compound  symmetry  experiment  functional  mean atomic volume [Å³/atom]
ordered Sc2Mg0.5Zn0.5Ag  R-3m  -  r²SCAN  20.3
Re3NiLa5O16  P-1  volume = 12.87 Å³/atom (diffraction)  r2SCAN+U  12.9
MoNb12O33  P1  -  r²SCAN  13.9
CuPtLa2Ge4  Amm2  -  r²SCAN  20.7
Pt2Pd3  I4/mmm  -  r²SCAN  15.1
ZnVNb2  P4/mmm  -  r²SCAN  15.8
LaSO5H  P2_1/c  -  r²SCAN  12.1
AuFr3Se2  R-3c  -  r2SCAN+rVV10  45.1
Al4MgY5  P4/mmm  -  r²SCAN  24.2
C6H10Cl6O2  P2_1/c  volume = 13.82 Å³/atom (200 K, diffraction)  r2SCAN+rVV10  12.7
Cr4LaSe8  R-3m  -  r²SCAN  24.5
Ir5Ru  P4/mmm  -  r²SCAN  14.1
PaGeO4Br  C2/m  -  r²SCAN  16.6
AlAu5Pd6  Immm  -  r²SCAN  15.9
Cs2ScPu3O12  C2/m  -  r2SCAN+U  18.0
IrRh4Ni  C2/c  -  r²SCAN  13.4
D022 ZrAl3  I4/mmm  -  r²SCAN  17.5
Co2MnW  P4/mmm  -  r²SCAN  12.8
Sn2CaBr6  C2/m  -  r2SCAN+rVV10  30.9
DyI2Cl  C2/m  -  r2SCAN+rVV10  39.7
In2Pt4Pd3  C2/m  -  r²SCAN  16.0
GaPt4Ge  P4/mmm  -  r²SCAN  16.4
C12H11N5O6S  P-1  -  r2SCAN+rVV10  9.6
ordered LaCu2Sn0.5Ge1.5  P-4m2  -  r²SCAN  18.9
Cr2MnTeO8  Cmmm  -  r2SCAN+U  10.2
Fe6V7B8  P6/m  -  r²SCAN  9.3
Hf2PbNa2Te6  C2/m  -  r2SCAN+rVV10  31.8
Ra2LaSbO6  Fm-3m  -  r²SCAN  16.7
GaCo4Fe2Si  R-3m  -  r²SCAN  11.2
C8H13CdCl2N5O4  P-1  -  r2SCAN+rVV10  10.0
Cs2Nb3O5F7  C2/c  -  r²SCAN  17.9
Pd4Ba2GeAs3  P-4m2  -  r²SCAN  21.1